DFT results

chromium silicide (CrSi2) (space group P4/mmm)
functional: r2SCAN meta-GGA
remark: not the ground state
longitudinal speed of sound in a polycrystal: 8.396 km/s
transverse speed of sound in a polycrystal: 5.045 km/s
elastic Debye temperature: 696.6 K
experiment: CrSi2 (P6222): Debye temperature = 793 K (single crystal, from elastic constants, from the single-crystal elastic constants of Nakamura)

titanium hafnium tantalum oxide (TiHf2TaO8) (space group C222)
functional: MACE-MPA-0 (machine-learned potential)
remark: not the ground state; without LO-TO splitting
top optical phonon: 713 cm-1

tungsten platinum germanide (WPtGe) (space group Pnma)
functional: PET-MAD-S 1.6 (machine-learned potential)
shear modulus (Hill average): 51.36 GPa
Young's modulus (Hill average): 143.4 GPa
Poisson's ratio (Hill average): 0.396
longitudinal speed of sound in a polycrystal: 4.255 km/s
transverse speed of sound in a polycrystal: 1.763 km/s
elastic Debye temperature: 240.1 K

Pb2Cd6Se7S (space group Cm)
functional: r2SCAN meta-GGA
calculated band gap: 0.2 eV

Sr2In6Cd (space group P-3m1)
functional: HSEsol
density of states within about 0.2 eV of the Fermi level: 0.382 states/eV per atom

Fr2TiH6 (space group P-3m1)
functional: r2SCAN meta-GGA
remark: doubtful
mean electron mass: 2.79 m_e

Cu-Au-In compound CuAu5In2 (space group Pmm2), (010) biaxial strain, ε = +1%
functional: r2SCAN meta-GGA
volume: 18 Å³/atom

zirconium iron aluminum oxide (Zr4FeAl2O) (space group P-3m1)
functional: HSE06 hybrid DFT
density of states within about 0.2 eV of the Fermi level: 0.354 states/eV per atom

ScZr5 (space group Cm)
functional: r2SCAN meta-GGA
energy of formation: 0.0 eV/atom

MnCo2PtNi4 (space group P4/mmm)
functional: r2SCAN meta-GGA
volume: 12 Å³/atom

scandium titanium ruthenium boride (ScTiRu6B) (space group P4/nmm)
functional: DFT (PBEsol)
volume: 14 Å³/atom

Y3Ge7 (space group Cmmm), +3.6% biaxial strain in the (001) plane
functional: r2SCAN meta-GGA
longest distance from Ge to its first shell of neighbours: 3.160 Å
strain normal to the (001) plane: -3.149 %